DFT results

PET-OMAD-S (machine-learned potential) run on ordered Cd₀.₅Hg₀.₅Te (space group P3m1), uniaxial [112̄0] strain of -1% finished: lowest zone-center optical phonon frequency (negative if imaginary) = 19.44 cm⁻¹
RPBE run on Mn₃Sn (space group P6₃/mmc), spin polarization neglected (remark: doubtful: it includes the strain energy of another functional's geometry) finished: energy difference ΔE with respect to the ferromagnetically initialised state = 311.0 meV per Mn atom
HSE06@PBE run on SiO2 (space group P6222), +0.75% biaxial strain in the (10-10) plane finished: calculated minimum direct band gap = 7.587 eV; vs observed: unstrained SiO2 (P42/mnm): optical gap = 8.75 eV (single crystal, 290 K, optical absorption threshold)
PBEsol run on ZrN (space group P6₃/mmc) finished: atomic volume = 12 Å³/atom; vs observed: ZrN (Fm-3m): volume = 11.99 Å³/atom (diffraction)